Computed values

formula & space group & case & functional & remark & result & measured \\
\hline
MgSc$_{3}$Pd$_{2}$ & P4/mmm, no. 123 & - & MS1 & - & volume 19.6 Å3/atom & - \\
Mg3Y2Hf & P4/mmm & - & PBEsol & - & N(E) within ~0.2 eV of E$_{F}$ 1.086 states/eV per atom; G$_{VRH}$ 23.76 GPa; E$_{Hill}$ 61.76 GPa; elastic stiffness constant C$_{11}$ 64.15 GPa; elastic stiffness constant C$_{12}$ 45.26 GPa; elastic stiffness constant C$_{13}$ 47.11 GPa & - \\
Cu$_{2}$CdTiS$_{4}$ & I$\bar{4}$2m, no. 121 & [100] axis strained uniaxially by -0.5% & PBEsol & doubtful & static dielectric constant ε$_{0}$ 14.7 & - \\
wurtz-stannite MgCu$_{2}$SiS$_{4}$ & - & under biaxial strain of +1% in the (001) plane & PET-MAD-S 1.6 (machine-learned potential) & - & volume 18.9 Å3/atom & unstrained MgCu2SiS4 (Pmn21): volume 18.83 Å³/atom (293 K, diffraction) \\
CsAuF$_{6}$ (cesium hexafluoroaurate) & R$\bar{3}$, no. 148 & under biaxial strain of -1% in the (10$\bar{1}$0) plane & PBEsol & - & static dielectric constant ε$_{0}$ 5.1 & - \\
ordered CdS$_{0.75}$Se$_{0.25}$ & P3m1, no. 156 & - & PBEsol & - & enthalpy of formation -0.60 eV atom⁻¹ & - \\
Sc2ZrGa & Pmmm & - & PBEsol & - & ρ$_{calc}$ 5.156 g cm⁻³; ⟨d$_{NN}$⟩ 2.983 Å; cell length a 3.139 Å; lattice parameter b 4.014 Å; cell parameter along the c axis 6.412 Å; mean bond length between the Ga site and its 12 nearest neighbours 3.027 Å & - \\
Zn$_{4}$Cu & I4/mmm, no. 139 & - & HSE06 & - & computed VBM–CBM gap 0.00 eV & - \\